Simulation summary

Q: What does DFT-PBE give for cubic ordered Mo0.5W0.5O3 (Fm-3m) (1 + 1 superlattice)?
A: The average volume per atom is 14.0 Å3/atom.

Task: estimate the EAM (force field) result for Co6NiPd (Pmn21) (2 + 2 superlattice).
Answer: average volume per atom 11.7 Å3/atom

Task: estimate the PET-OMAD-S (machine-learned potential) result for orthorhombic ZrTiTa2W2 (Pmna) (2 + 2 superlattice).
Answer: average volume per atom 17.6 Å3/atom

Task: estimate the DFT-PBEsol result for orthorhombic CsKNa2Au4 (Pmmm) (3 + 3 superlattice).
Answer: average volume per atom 25.8 Å3/atom

Q: What does PET-OMAD-S+D3(BJ) (machine-learned potential) give for monoclinic Mo4S4Se3Te (Pm)?
A: The average volume per atom is 18.0 Å3/atom.

Task: estimate the DFT-PBE result for monoclinic Fe2CoPt3NiRh (Pm) (2 + 2 superlattice).
Answer: average volume per atom 13.5 Å3/atom

Q: What does PET-OMAD-S (machine-learned potential) give for cubic molybdenum trioxide?
A: The average volume per atom is 13.6 Å3/atom.
In the lab, MoO3 (Pnma) shows a volume of 12.68 Å³/atom (diffraction).

Q: What does PET-MAD-S 1.6 (machine-learned potential) give for trigonal HfZrCN (P3m1) (2 + 2 superlattice)?
A: The average volume per atom is 12.4 Å3/atom.

Q: What does DFT-PBE give for orthorhombic Fe4NiPtB6 (Amm2) (1 + 1 superlattice)?
A: The average volume per atom is 8.4 Å3/atom.

Task: estimate the Stillinger-Weber (force field) result for Cd4S2TeSe (I-42m).
Answer: average volume per atom 27.7 Å3/atom

Q: What does EAM (force field) give for PdFePtNi (Pmmm)?
A: The average volume per atom is 12.9 Å3/atom.

Q: What does DFT (LDA) give for TaWCN (P3m1) (1 + 1 superlattice)?
A: The average volume per atom is 12.5 Å3/atom.

Task: estimate the PET-MAD-S 1.6 (machine-learned potential) result for vacancy-ordered double perovskite cesium hexachlorostannate (Fm-3m).
Answer: average volume per atom 31.9 Å3/atom
Experimentally, it has a volume of 30.77 Å³/atom (diffraction).

Task: estimate the PET-OMat-S (machine-learned potential) result for cubic MnCoAs (F-43m).
Answer: average volume per atom 14.0 Å3/atom

Q: What does PET-OMAD-S+D3(BJ) (machine-learned potential) give for hexagonal WMoSe2S2 (P-6m2) (2 + 2 superlattice)?
A: The average volume per atom is 17.5 Å3/atom.

Task: estimate the optB88-vdW result for monoclinic HfZr2MoC4 (Cm).
Answer: average volume per atom 12.9 Å3/atom

Q: What does PBE+D3(BJ) give for hexagonal PbGeC2 (P6_3mc)?
A: The average volume per atom is 15.4 Å3/atom.

Q: What does DFT-r2SCAN give for Zn3SSe2 (I-4m2)?
A: The average volume per atom is 21.6 Å3/atom.

Task: estimate the MACE-MPA-0 (machine-learned potential) result for monoclinic Cd2SeSO8 (C2/m) (2 + 2 superlattice).
Answer: average volume per atom 14.6 Å3/atom

Q: What does DFT-PBE give for trigonal Be2YNbSi2 (P-3m1)?
A: The average volume per atom is 15.0 Å3/atom.

Task: estimate the MACE-MPA-0 (machine-learned potential) result for trigonal AlInGa4P6 (P3m1) (1 + 1 superlattice).
Answer: average volume per atom 21.8 Å3/atom

Q: What does PET-OMat-S (machine-learned potential) give for orthorhombic PtPdGe2 (Pmc2_1)?
A: The average volume per atom is 16.7 Å3/atom.

Q: What does DFT-PBE give for cubic lanthanum titanium trioxide?
A: The average volume per atom is 12.4 Å3/atom.
In the lab, it shows a volume of 12.05 Å³/atom (diffraction).

Task: estimate the SevenNet-l3i5 (machine-learned potential) result for orthorhombic ordered Hf0.5Ti0.5O2 (Pmma) (2 + 2 superlattice).
Answer: average volume per atom 12.9 Å3/atom

Task: estimate the optB88-vdW result for tetragonal LaPd2GaSb (P4/nmm) (1 + 1 superlattice).
Answer: average volume per atom 21.9 Å3/atom

Task: estimate the DFT-PBE result for tetragonal Mg2ZnCdTe4 (P-4m2) (1 + 1 superlattice).
Answer: average volume per atom 34.3 Å3/atom

Q: What does SevenNet-0 (machine-learned potential) give for rhombohedral lithium bismuthate (LiBiO3) (R-3c)?
A: The average volume per atom is 12.7 Å3/atom.

Q: What does GFN1-xTB (tight binding) give for orthorhombic ordered In0.5Ga0.5P (Pmc2_1) (1 + 1 superlattice)?
A: The average volume per atom is 24.1 Å3/atom.

Q: What does DFT-r2SCAN give for rhombohedral Cs2WBr3Cl3 (R3m) (1 + 1 superlattice)?
A: The average volume per atom is 32.8 Å3/atom.

Task: estimate the SevenNet-0 (machine-learned potential) result for tetragonal HfVO4 (P-42_1m) (2 + 2 superlattice).
Answer: average volume per atom 11.6 Å3/atom

Q: What does MACE-MPA-0 (machine-learned potential) give for MgCdZn2S4 (P3m1) (1 + 1 superlattice)?
A: The average volume per atom is 22.4 Å3/atom.

Task: estimate the DFT-PBE result for monoclinic SnGeSeS (Pm) (1 + 1 superlattice).
Answer: average volume per atom 24.3 Å3/atom